First-principles data

compound, symmetry, case, method, result, experiment
Co2B, "I4/mcm, tetragonal", -, "r2SCAN, under hydrostatic pressure", bulk modulus under hydrostatic pressure 279 GPa, -
alpha-LiSiON, -, -, DFT (r2SCAN), volumetric mass density 2.76 g/cm³; energy above the convex hull of competing phases -15 meV atom⁻¹; atomization energy per atom 5.51 eV atom⁻¹, -
CaLaCoNbO6, "Pc, monoclinic", -, hybrid DFT (HSE06), volume per atom 12 Å3/atom, -
Ni5Sb2, "C2/m, monoclinic", -, PBEsol+DMFT at 600 K with a fixed double counting, magnetic-ion PDOS normalized to the total DOS at the poorer DMFT gap edge (0 when the gap is absent or determined by a wide band) 0.00 %, -
SrSi7N10, "Pc, monoclinic", -, r2SCAN+rVV10, volumetric mass density 3.34 g/cm³; energy above the convex hull of competing phases 22 meV atom⁻¹; atomization energy per atom 6.01 eV atom⁻¹, -
Na2Ta4O11, "R-3c, rhombohedral", -, DFT (r2SCAN), volume per atom 12 Å3/atom, volume = 11.99 Å³/atom (diffraction)
CuC2N2H10Cl4, P21/c, -, r2SCAN+rVV10, elastic shear modulus 11 GPa; E-modulus 29 GPa, -
Sc2Se2S, "C2/m, monoclinic", -, the RPA on a reaction (on r2SCAN's orbitals), RPA energy release (−ΔE) for the O2 uptake reaction 6.69 eV per molecule, -
Zr2Ti2N3, "R-3m, rhombohedral", "double counting: following, bands: r2scan, kelvin: 600", "r2SCAN+DMFT at 600 K, paramagnetic", DMFT gap in the paramagnetic phase 0.0 eV; DMFT quasiparticle mass enhancement m*/mb 1.11; Sommerfeld parameter γ per f.u. in dynamical mean-field theory (DMFT) 7.7 mJ/(mol K²); DMFT persistent local moment 0.09 μ_B; instantaneous on-site magnetic moment m_inst (DMFT) 1.484 μ_B, -
D024 ZrPt3, P63/mmc, -, the RPA on formation and cohesion (on r2SCAN's orbitals), RPA cohesive energy 6.78 eV atom⁻¹, -
ScInSe2, R-3m, -, r2SCAN+rVV10, K0 48 GPa, -
MgNi2O3, "P-3m1, trigonal", -, DFT (r2SCAN), K0 199 GPa, -